{"compound": "HfMo4N6Zr", "space_group": "R3", "system": "(0001) in-plane biaxial strain of -0.8%", "method": "PBE", "DOS within ~0.4 eV of EF [states/eV per atom]": 0.404, "elastic strain energy [meV atom⁻¹]": 2.714, "mean in-plane stress (negative in compression) [GPa]": -4.907}
{"compound": "AsClLi6O5", "space_group": "F-43m", "system": "(001) in-plane biaxial strain of +2.25%", "method": "SevenNet-l3i5 (machine-learned potential)", "elastic strain energy [meV atom⁻¹]": 3.342, "mean in-plane stress (negative in compression) [GPa]": 1.966}
{"compound": "ordered Ge0.5Si0.5O2", "space_group": "C2", "system": "-1.5% [001] uniaxial strain, lateral dimensions fixed", "method": "rSCAN", "effective mass of electrons [m_e]": 0.61}
{"compound": "CoIrNiSi6", "space_group": "I4mm", "method": "PBE", "formation energy [eV per atom]": -0.45}
{"compound": "CdMgO4Zn2", "space_group": "P3m1", "system": "(11-20) in-plane biaxial strain of +1%", "method": "PBEsol", "direction-averaged hole mass mh (harmonic mean) [m_e]": 0.581, "elastic strain energy [meV atom⁻¹]": 1.363, "mean in-plane stress (negative in compression) [GPa]": 1.701}
{"compound": "ordered InP0.5As0.5", "space_group": "P-4m2", "system": "(001) in-plane biaxial strain of +2%", "method": "PBE", "remark": "doubtful: the gap is so narrow that the bands may be crossed or inverted", "calculated band gap [eV]": 0.12}
{"compound": "S2Se2SnZr", "system": "sheet, -2% uniaxial strain along the shortest lattice vector", "method": "LAK", "remark": "doubtful", "IP [eV]": 6.18}
{"compound": "boron monophosphide", "space_group": "P6_3/mmc", "method": "PBE+D2", "average volume per atom [Å³/atom]": 15.0, "lab value": "BP (F-43m): volume 11.68 Å³/atom (diffraction)"}
{"compound": "K3As", "space_group": "P63/mmc", "method": "GW (G0W0@PBE)", "calculated direct band gap [eV]": 0.503}
{"compound": "AsCu6SbSe8", "space_group": "Amm2", "system": "(001) in-plane biaxial strain of +1.5%", "method": "r2SCAN", "first-shell As bond distance (max.) [Å]": 2.493, "strain along the (001) plane normal [%]": -1.942}
{"compound": "Al2Bi3O9Ti", "space_group": "P4/mmm", "system": "at 12 GPa", "method": "PBEsol", "average volume per atom [Å³/atom]": 10.6}
{"compound": "CuPt-ordered In0.5Ga0.5P", "space_group": "R3m", "method": "GW (G0W0@PBE)", "calculated band gap [eV]": 1.21, "lab value": "band gap 1.8 eV (CuPt-ordered, 298 K, spontaneously ordered sample, approximate value)"}
{"compound": "AgTe3", "space_group": "Im-3m", "system": "+0.75% uniaxial strain along [111]", "method": "LDA", "average volume per atom [Å³/atom]": 26.9, "lab value": "unstrained AgTe3 (R3m): volume 28.44 Å³/atom (diffraction)"}
{"compound": "ordered Hf0.4Zr0.6C", "space_group": "R-3m", "method": "PBEsol", "average volume per atom [Å³/atom]": 12.5}
{"compound": "O5SbTa", "space_group": "I4mm", "system": "at 5 GPa", "method": "PET-MAD-S 1.6 (machine-learned potential)", "average volume per atom [Å³/atom]": 17.6}
{"compound": "BaBiIn", "space_group": "I4_1md", "method": "PBEsol", "average volume per atom [Å³/atom]": 37.0}
{"compound": "Sb2RuFeO6", "space_group": "C2/m", "method": "PET-OMat-S (machine-learned potential)", "average volume per atom [Å³/atom]": 13.3}
{"compound": "Sc4GaN5", "space_group": "R-3m", "method": "SevenNet-l3i5+D3(BJ) (machine-learned potential)", "average volume per atom [Å³/atom]": 10.9}
{"compound": "Cu3Ir", "space_group": "Cmmm", "system": "at 8 GPa", "method": "r2SCAN", "first-shell Ir bond distance (max.) [Å]": 2.661, "ΔV/V0 [%]": -3.632}
{"compound": "O4RuTa", "space_group": "Cmmm", "system": "at 5 GPa", "method": "PBE", "net spin moment [μB/atom]": 0.10}
{"compound": "CSi5", "space_group": "P3m1", "method": "PET-OMat-S (machine-learned potential)", "average volume per atom [Å³/atom]": 16.8}
{"compound": "Pt3Pd3GeSi2", "space_group": "Amm2", "method": "revPBE", "calculated band gap [eV]": 0.00}
{"compound": "rhombohedral sodium metaniobate", "space_group": "R3c", "method": "MACE-MPA-0 (machine-learned potential)", "average volume per atom [Å³/atom]": 12.6, "lab value": "volume 11.93 Å³/atom (84 K, diffraction)"}
{"compound": "Cu3GaN", "space_group": "Pm-3m", "system": "at 7.5 GPa", "method": "PBE", "average volume per atom [Å³/atom]": 12.0}
{"compound": "rock-salt caesium iodide", "system": "(001) in-plane biaxial strain of +3%", "method": "PBE+D3(BJ)+SOC", "calculated band gap [eV]": 3.59, "lab value": "unstrained CsI (Pm-3m): band gap 6.2 eV"}
{"compound": "CdTiO3", "space_group": "Pnma", "method": "SevenNet-0 (machine-learned potential)", "average volume per atom [Å³/atom]": 11.4, "lab value": "CdTiO3 (Pna21): volume 11.03 Å³/atom (diffraction)"}
{"compound": "LaO12Sb5", "space_group": "R-3m", "system": "(0001) in-plane biaxial strain of +1.5%, no out-of-plane cell relaxation", "method": "LDA", "remark": "doubtful", "direction-averaged hole mass mh (harmonic mean) [m_e]": 2.123}
{"compound": "La4O9Y2", "space_group": "C2/m", "system": "(100) in-plane biaxial strain of -1.5%", "method": "RPBE", "direction-averaged hole mass mh (harmonic mean) [m_e]": 1.610}
{"compound": "AuCu2I3", "space_group": "P3m1", "system": "-2.4% strain applied along the [11-20] axis", "method": "PBEsol", "effective mass of electrons [m_e]": 0.10}
{"compound": "ordered Sn0.1Ge0.2Si0.7", "space_group": "R3m", "system": "(0001) in-plane biaxial strain of +2.25%", "method": "PBE", "elastic strain energy [meV atom⁻¹]": 11.78, "mean in-plane stress (negative in compression) [GPa]": 3.641}
{"compound": "ordered Ge0.25Si0.75O2", "space_group": "P2/m", "system": "-3.6% strain applied along the [100] axis", "method": "PBE", "first-shell Ge bond distance (max.) [Å]": 1.934, "mean lateral strain ε_lat [%]": 1.008}
{"compound": "BiSbTe3", "system": "sheet, biaxial strain ε∥ = +1.5%", "method": "PBE+D3", "IP [eV]": 5.33}